TiOI2 [Imm2, #44] / HSE06+D3 / calculated bandgap 1.25 eV
ThCuPO [P4/nmm, #129], pH: 7 / a Pourbaix diagram (r²SCAN, with tabulated energies of ions and oxides) / aqueous decomposition free energy ΔG_pbx at 1.23 V and pH 7 3.43 eV atom⁻¹ / fraction of non-O, non-H atoms dissolved or released as gas at pH 7 and 1.23 V 33 % / PBR based on oxygen-containing solid products (pH 7, 1.23 V) 1.0
Li2SiP2 [Cc] / r²SCAN / ε∞ (r2SCAN) 7.79
Ra3AsI3 [Pmmm, #47] / r²SCAN / ΔEf -1.77 eV atom⁻¹
CuTaS3 [Pnma, #62] / HSE / calculated smallest valence-to-conduction band separation at the same k-point 1.30 eV / density 5.60 g/cm3 / signed distance to the hull of all other phases (positive above) -2 meV/atom; vs measured: band gap 1.24 eV (photoluminescence)
Cs2ZnSiO4 [I-4, #82] / r²SCANh / calculated smallest valence-to-conduction band separation at the same k-point 5.73 eV / density 5.18 g/cm3 / signed distance to the hull of all other phases (positive above) 14 meV/atom
CrFe2Co2B5 [P21/m, #11], metal: Mg, role: anode / r²SCAN / gravimetric Mg capacity (0.05 V lower cut-off) 0 mAh/g
YBiCl6 [P-3, #147] / r²SCAN / ε∞ (r2SCAN) 4.46